SrCaIr2Fe2Sn4 in C222 / r2SCAN+rVV10 (remark: not the ground state) / cell volume per atom: 21.8 Å^3/atom
beryllium mercury magnesium sulfide (BeHgMg2S4) in R3m, #160 / r²SCAN / cell volume per atom: 21.3 Å^3/atom
half-Heusler PtHfGe / r²SCAN / cell volume per atom: 19.3 Å^3/atom
calcium platinum hydride (Ca2PtH4) in I4/mmm, #139 / HSE06 / cell volume per atom: 12.3 Å^3/atom
Mn4Pd3Pt intermetallic in P4/mmm, #123 / PET-OMat-S (machine-learned potential) (remark: not the ground state) / cell volume per atom: 15.2 Å^3/atom
Al2InNAs2 in Imm2, #44, biaxially strained by -0.75% in the (100) plane / HSE06 / cell volume per atom: 19.4 Å^3/atom
BiCu2LaO2S2 in P4mm, #99 / SevenNet-l3i5 (machine-learned potential) / cell volume per atom: 16.9 Å^3/atom
Pb2Sn4SiC in I-4, #82 / r²SCAN / cell volume per atom: 28.5 Å^3/atom
magnesium zinc lead bromide (MgZnPb2Br8) in C2/m, #12 / optB88-vdW / cell volume per atom: 29.9 Å^3/atom
PdPt5 in C2/m / GGA-PBEsol / cell volume per atom: 14.9 Å^3/atom
calcium molybdenum oxide (Ca3MoO6) in C2/m, #12 / r²SCAN / cell volume per atom: 13.1 Å^3/atom
RhPdZnAl intermetallic in P4mm, #99, +3% axial strain in the [110] direction / rVV10 / cell volume per atom: 14.5 Å^3/atom
Zn3PI3 in Pm, #6, -2.4% axial strain in the [100] direction / LDA / cell volume per atom: 27.7 Å^3/atom
LaPtZn in P-6m2 / TM / cell volume per atom: 21.8 Å^3/atom
Ca2NbN3 in C2/c / PET-OMat-S+D3(BJ) (machine-learned potential) / cell volume per atom: 15.3 Å^3/atom
CaAuHg3 intermetallic in I4mm, #107 / r²SCAN / cell volume per atom: 24.8 Å^3/atom
magnesium mercury zinc telluride (MgHg2Zn5Te8) in P3m1, #156 / PET-OMAD-S+D3(BJ) (machine-learned potential) / cell volume per atom: 29.1 Å^3/atom
Fe3Ge in Fm-3m / LDA / cell volume per atom: 10.9 Å^3/atom [expt.: Fe3Ge (P63/mmc): volume = 12.21 Å³/atom (diffraction)]
ZnAg2GeSeS3 in Cm, #8 / GGA-PBEsol / cell volume per atom: 21.6 Å^3/atom
cesium sodium hydride (CsNa2H3) in Immm, #71 / GGA-PBEsol / cell volume per atom: 19.1 Å^3/atom
AuCu4In intermetallic in P3m1, #156 / OFR2 / cell volume per atom: 14.4 Å^3/atom
In3GaSb2 in P-3m1 / SevenNet-l3i5 (machine-learned potential) / cell volume per atom: 26.9 Å^3/atom
zinc-blende AlP in F-43m, #216, +1% axial strain in the [110] direction / PBEsol+D3 / cell volume per atom: 20.3 Å^3/atom
yttrium hafnium nitride (YHf2N3) in P-3m1, #164, +1% axial strain in the [0001] direction / r²SCAN / cell volume per atom: 12.5 Å^3/atom